{"compound": "Cs5AgCl4", "space_group": "P4/mmm", "method": "hybrid DFT (HSE06)", "calculated bandgap [eV]": 1.19}
{"compound": "KIBr2Cl2", "space_group": "P21/m, #11", "method": "r2SCAN+rVV10", "net spin moment [μB per atom]": 0.00}
{"compound": "Se2Br2", "space_group": "Aea2, #41", "method": "r2SCAN+rVV10", "principal component of the electric field gradient at the bromine nucleus [10²¹ V/m²]": 70.66, "EFG asymmetry parameter η at Br": 0.07, "bromine-79 nuclear quadrupole resonance (NQR) frequency [MHz]": 263.9, "⁷⁹Br NQCC [MHz]": 527.4}
{"compound": "In2Zn3Ge3N8", "space_group": "Pc, #7", "method": "DFT (r2SCAN)", "remark": "without LO-TO splitting", "ω_max(Γ) [cm⁻¹]": 768}
{"compound": "MgCaAsH", "space_group": "P3m1, #156", "method": "DFT (r2SCAN)", "enthalpy of formation [eV per atom]": -0.86}
{"compound": "TaSn2ScO6", "space_group": "R3m, #160", "method": "DFT (r2SCAN)", "calculated density [g/cc]": 6.72, "decomposition energy ΔEd (compound minus competing phases) [meV/atom]": 129, "atomization energy per atom [eV per atom]": 6.08}
{"compound": "CaBaO2", "space_group": "R-3m, #166", "method": "r2SCANh", "calculated smallest direct band-gap energy Eg,dir [eV]": 3.80, "calculated density [g/cc]": 5.05}
{"compound": "BiF3", "space_group": "P63cm", "method": "rev-vdW-DF2", "calculated density [g/cc]": 8.36, "decomposition energy ΔEd (compound minus competing phases) [meV/atom]": 7, "observed": "BiF3 (phase not stated): density 7.9 g/cm³"}
{"compound": "TaLi4As3", "space_group": "Ibca, #73", "method": "DFT (r2SCAN)", "volume [Å^3/atom]": 20.3}
{"compound": "MgCdSn2P4", "space_group": "I-4", "method": "hybrid DFT (HSE06)", "calculated bandgap [eV]": 1.69}
{"compound": "Zr2CH2", "space_group": "P-3m1, #164", "method": "r2SCAN+rVV10", "calculated density [g/cc]": 6.13, "decomposition energy ΔEd (compound minus competing phases) [meV/atom]": -125, "atomization energy per atom [eV per atom]": 5.79, "density of states at the Fermi level [per eV per atom]": 0.13}
{"compound": "Ni3LiN", "space_group": "Pm-3m, #221", "method": "DFT (r2SCAN)", "maximum on-site magnetic moment [μ_B]": 0.44, "magnetization [T]": 0.32, "absolute DOS spin polarization at EF [%]": 52, "energy gain of the FM state over the most stable alternative spin configuration [meV per magnetic atom]": 18}
{"compound": "TaAs", "space_group": "P-6m2, #187", "method": "DFT (r2SCAN)", "intrinsic resistivity at 300 K [μΩ cm]": 23.2, "observed": "TaAs (I41md): resistivity 35 μΩ cm (single crystal, 300 K)"}
{"compound": "NaLaHgSe3", "space_group": "R3m", "method": "DD-r2SCANH with spin-orbit coupling", "minimum direct energy gap less the fundamental gap with the dielectric-dependent hybrid DD-r²SCANH [eV]": 0.00}
{"compound": "ZnK2O2", "space_group": "I4/mmm, #139", "method": "DFT (r2SCAN)", "calculated density [g/cc]": 2.92, "decomposition energy ΔEd (compound minus competing phases) [meV/atom]": 33, "atomization energy per atom [eV per atom]": 3.22, "observed": "ZnK2O2 (Ibam): density 3.45 g/cm³ (single crystal, X-ray density)"}
{"compound": "CuTiBaAs2", "space_group": "I-4m2, #119", "method": "DFT (r2SCAN)", "calculated density [g/cc]": 5.86, "decomposition energy ΔEd (compound minus competing phases) [meV/atom]": 1, "atomization energy per atom [eV per atom]": 4.24, "density of states at the Fermi level [per eV per atom]": 0.59}
{"compound": "YSc3(BO3)4", "space_group": "R32", "method": "r2SCAN+rVV10", "volume [Å^3/atom]": 10.7}
{"compound": "BiTeO3F", "space_group": "P21", "method": "r2SCAN+rVV10", "net spin moment [μB per atom]": 0.00}
{"compound": "PbClF", "space_group": "F-43m, #216", "method": "PBEsol, of the electrons alone", "refractive index": 2.025, "optical anisotropy Δn": 0.000, "observed": "PbClF (matlockite, P4/nmm): refractive index 2.1 (at 589 nm)"}
{"compound": "BaAl2Si2", "space_group": "I4/mmm", "method": "r2SCAN, for the best-conducting or the mean polarisation", "energy of the lowest-lying plasmon mode for the most conducting or the mean polarization [eV]": 12.53}
{"compound": "TbHgTl5Pb", "space_group": "Immm", "method": "DFT (PBEsol)", "remark": "4f levels left out", "calculated bandgap [eV]": 0.00}
{"compound": "Cu3Se2S", "space_group": "P-6m2", "method": "DFT (r2SCAN)", "volume [Å^3/atom]": 18.6}
{"compound": "CaMg2P2", "space_group": "P-3m1", "method": "r2SCAN+rVV10", "Fröhlich coupling constant for electrons": 0.93, "large-polaron binding energy Ep (electrons) [meV]": 40.3, "Fröhlich coupling constant for holes": 0.85, "large hole polaron binding energy [meV]": 37.0, "mean LO-phonon energy ELO [meV]": 43, "static relative permittivity εs entering the polaron model": 13.2}
{"compound": "DySCl", "space_group": "Pmmn, #59", "method": "r2SCAN+D4", "static relative permittivity": 10.4}
{"compound": "TaLuC", "space_group": "R3m, #160", "method": "r2SCAN+rVV10", "calculated density [g/cc]": 12.63, "atomization energy per atom [eV per atom]": 7.34, "density of states at the Fermi level [per eV per atom]": 0.618}
{"compound": "Be2KBr3Cl2", "space_group": "Cm, #8", "method": "r2SCAN+rVV10", "calculated density [g/cc]": 3.07, "atomization energy per atom [eV per atom]": 3.53}
{"compound": "TiTl2F6", "space_group": "P-3m1, #164", "method": "r2SCAN+rVV10", "calculated density [g/cc]": 6.76, "decomposition energy ΔEd (compound minus competing phases) [meV/atom]": -52, "atomization energy per atom [eV per atom]": 4.68}
{"compound": "VK2O2N", "space_group": "Cmce, #64", "method": "the Bethe-Salpeter equation (on r2SCAN's bands)", "BSE binding energy of the lowest singlet exciton [eV]": 1.125, "first bright exciton energy above S1 [meV]": 1, "splitting between the lowest singlet and the first non-dark singlet [meV]": 1, "first bright exciton's total oscillator strength [per nm³]": 2.91, "oscillator strength of the first bright exciton along its strongest polarization direction [per nm³]": 8.7, "E(S1) − E(T1) [meV]": 126.8}
{"compound": "Ca3H4(CN2)", "space_group": "R-3m", "method": "r2SCAN+rVV10", "net spin moment [μB per atom]": 0.00}
{"compound": "TlPdRa", "space_group": "P-62m, #189", "method": "linear response in PBEsol", "λ": 0.63}
{"compound": "Ta2SrNa2O7", "space_group": "I4/mmm, #139", "method": "DFT (r2SCAN)", "splitting between the top two valence bands at the VBM [eV]": 0.08, "smallest splitting between the lowest and next conduction bands near the conduction band minimum [eV]": 0.09, "minimum energy spacing between the highest and second-highest valence bands near the band edge [eV]": 0.00}
{"compound": "SrRh6Bi4", "space_group": "P-6m2", "method": "DFT (r2SCAN)", "volume [Å^3/atom]": 20.0}